First-principles data

With PBE+D3(BJ), we obtain for Bi1 Sb3 Se2 Te4 (Pm, no. 6) a calculated minimum direct energy gap of 0.178 eV. Calculations on the (11-20) face of B4 magnesium selenide (6.3 Å thick film) with DFT-r2SCAN yield a calculated minimum direct energy gap of 3.408 eV. When bulk MgSe (zinc blende, F-43m) is measured, the band gap is 4.05 eV (300 K). Calculations on the (10-10) face of w-boron nitride (P6_3mc, no. 186) (6.6 Å thick film) with HSE06@PBE yield a calculated minimum direct energy gap of 6.001 eV. Experimentally, BN (hexagonal (layered), P63/mmc) has a smallest direct gap of 6.42 eV (film, 300 K, photocurrent excitation spectroscopy). Calculations on the (11-20) face of ordered Mg0.5Cd0.5Se (R3m, no. 160) (8.5 Å thick film) with DFT-HSE06 yield a calculated minimum direct energy gap of 2.947 eV.